DFT results

PrCo2B2 (No. 139)
functional: r2SCAN
ħΩ_p: 4.1 eV
root-mean-square Fermi velocity: 0.47 ×10⁶ m/s
density of states at the Fermi level for both spins: 0.38 per eV per atom
electron–phonon coupling constant λ: 0.31
transport EPC parameter: 0.31
phonon energy at 50% of the integrated transport EPC strength λ_tr: 21 meV

Sr2CuGe3 (No. 69)
functional: r2SCAN
ħΩ_p: 1.7 eV
root-mean-square Fermi velocity: 0.48 ×10⁶ m/s
density of states at the Fermi level for both spins: 0.12 per eV per atom
electron–phonon coupling constant λ: 0.13
transport EPC parameter: 0.14
phonon energy at 50% of the integrated transport EPC strength λ_tr: 13 meV

Pd5SnP (No. 123)
functional: PBEsol + SOC
plasma energy ħω_p along a: 4.3 eV
c-axis plasma frequency: 4.7 eV

LuAgSi (No. 189)
functional: r2SCAN
ħΩ_p: 1.5 eV
root-mean-square Fermi velocity: 0.36 ×10⁶ m/s
ħω_ln: 15 meV
ħω̄_2: 22 meV
λ⟨ω²⟩: 62 meV²
energy below which phonons contribute 50% of the EPC constant λ: 13 meV

Zr8RhPd3 (No. 123)
functional: r2SCAN
ħΩ_p: 4.0 eV
root-mean-square Fermi velocity: 0.42 ×10⁶ m/s
density of states at the Fermi level for both spins: 0.68 per eV per atom
electron–phonon coupling constant λ: 0.50
transport EPC parameter: 0.48
phonon energy at 50% of the integrated transport EPC strength λ_tr: 10 meV

L21 ScPd2In
functional: r2SCAN
ħΩ_p: 5.9 eV
root-mean-square Fermi velocity: 0.70 ×10⁶ m/s
density of states at the Fermi level for both spins: 0.48 per eV per atom
electron–phonon coupling constant λ: 0.45
transport EPC parameter: 0.53
phonon energy at 50% of the integrated transport EPC strength λ_tr: 9.1 meV

Nb5Al2C3 (No. 166)
functional: r2SCAN
plasma energy ħω_p along a: 4.0 eV
c-axis plasma frequency: 1.2 eV

PtSi (No. 63)
functional: r2SCAN
plasma energy ħω_p along a: 4.0 eV
plasma frequency along the b axis: 3.7 eV
c-axis plasma frequency: 4.9 eV
experimental value: PtSi (Pnma): plasma energy = 3.69 eV (film, IR ellipsometry)

Y4Rh7Sn6 (Im-3m)
functional: PBEsol + SOC
ħΩ_p: 2.8 eV
root-mean-square Fermi velocity: 0.32 ×10⁶ m/s
density of states at the Fermi level for both spins: 0.55 per eV per atom
electron–phonon coupling constant λ: 0.33
transport EPC parameter: 0.33
phonon energy at 50% of the integrated transport EPC strength λ_tr: 14 meV

Zr3C2O (No. 12)
functional: r2SCAN
ħΩ_p: 4.9 eV
root-mean-square Fermi velocity: 0.67 ×10⁶ m/s
density of states at the Fermi level for both spins: 0.27 per eV per atom
electron–phonon coupling constant λ: 0.42
transport EPC parameter: 0.46
phonon energy at 50% of the integrated transport EPC strength λ_tr: 32 meV

hexagonal YPdAl (P-62m)
functional: r2SCAN
plasma energy ħω_p along a: 3.5 eV
c-axis plasma frequency: 5.5 eV

Ca3Ni6PdB2 (R-3m)
functional: r2SCAN
ħΩ_p: 2.6 eV
root-mean-square Fermi velocity: 0.41 ×10⁶ m/s
density of states at the Fermi level for both spins: 0.21 per eV per atom
electron–phonon coupling constant λ: 0.12
transport EPC parameter: 0.12
phonon energy at 50% of the integrated transport EPC strength λ_tr: 22 meV

Ir3Cu (No. 166)
functional: r2SCAN
ħΩ_p: 7.7 eV
root-mean-square Fermi velocity: 0.68 ×10⁶ m/s
ħω_ln: 17 meV
ħω̄_2: 18 meV
λ⟨ω²⟩: 100 meV²
energy below which phonons contribute 50% of the EPC constant λ: 18 meV

Ni3P (No. 63)
functional: r2SCAN
plasma energy ħω_p along a: 3.8 eV
plasma frequency along the b axis: 5.1 eV
c-axis plasma frequency: 3.2 eV

LaPdAu4 (No. 187)
functional: PBEsol + SOC
ħΩ_p: 4.0 eV
root-mean-square Fermi velocity: 0.53 ×10⁶ m/s
density of states at the Fermi level for both spins: 0.42 per eV per atom
electron–phonon coupling constant λ: 0.40
transport EPC parameter: 0.39
phonon energy at 50% of the integrated transport EPC strength λ_tr: 6.5 meV

SmPtAs (No. 194)
functional: r2SCAN
ħΩ_p: 2.6 eV
root-mean-square Fermi velocity: 0.45 ×10⁶ m/s
ħω_ln: 10 meV
ħω̄_2: 13 meV
λ⟨ω²⟩: 46 meV²
energy below which phonons contribute 50% of the EPC constant λ: 11 meV

NbGe2 (No. 180)
functional: r2SCAN
plasma energy ħω_p along a: 3.3 eV
c-axis plasma frequency: 3.7 eV

NdNiGa (No. 62)
functional: r2SCAN
plasma energy ħω_p along a: 2.7 eV
plasma frequency along the b axis: 2.8 eV
c-axis plasma frequency: 2.7 eV

BaZnGe (P63/mmc)
functional: r2SCAN
ħΩ_p: 1.9 eV
root-mean-square Fermi velocity: 0.47 ×10⁶ m/s
ħω_ln: 11 meV
ħω̄_2: 14 meV
λ⟨ω²⟩: 35 meV²
energy below which phonons contribute 50% of the EPC constant λ: 11 meV

Ti2SbP (No. 194)
functional: PBEsol + SOC
ħΩ_p: 2.1 eV
root-mean-square Fermi velocity: 0.32 ×10⁶ m/s
ħω_ln: 25 meV
ħω̄_2: 31 meV
λ⟨ω²⟩: 120 meV²
energy below which phonons contribute 50% of the EPC constant λ: 29 meV

Pd2HfIn (Fm-3m)
functional: r2SCAN
ħΩ_p: 4.6 eV
root-mean-square Fermi velocity: 0.51 ×10⁶ m/s
density of states at the Fermi level for both spins: 0.55 per eV per atom
electron–phonon coupling constant λ: 0.85
transport EPC parameter: 1.04
phonon energy at 50% of the integrated transport EPC strength λ_tr: 6.5 meV
experimental value: electron–phonon coupling constant = 0.58 (polycrystal, by McMillan's formula, inverted McMillan formula from Tc and the Debye temperature)

SrHgSn (No. 186)
functional: PBEsol + SOC
ħΩ_p: 1.6 eV
root-mean-square Fermi velocity: 0.46 ×10⁶ m/s
density of states at the Fermi level for both spins: 0.13 per eV per atom
electron–phonon coupling constant λ: 0.17
transport EPC parameter: 0.18
phonon energy at 50% of the integrated transport EPC strength λ_tr: 7.8 meV

In5Bi3 (No. 140)
functional: PBEsol + SOC
ħΩ_p: 2.9 eV
root-mean-square Fermi velocity: 0.44 ×10⁶ m/s
ħω_ln: 4.7 meV
ħω̄_2: 6.5 meV
λ⟨ω²⟩: 47 meV²
energy below which phonons contribute 50% of the EPC constant λ: 4.7 meV

HgSb2 (P-3m1)
functional: PBEsol + SOC
ħΩ_p: 5.8 eV
root-mean-square Fermi velocity: 1.01 ×10⁶ m/s
density of states at the Fermi level for both spins: 0.36 per eV per atom
electron–phonon coupling constant λ: 0.72
transport EPC parameter: 0.70
phonon energy at 50% of the integrated transport EPC strength λ_tr: 7.0 meV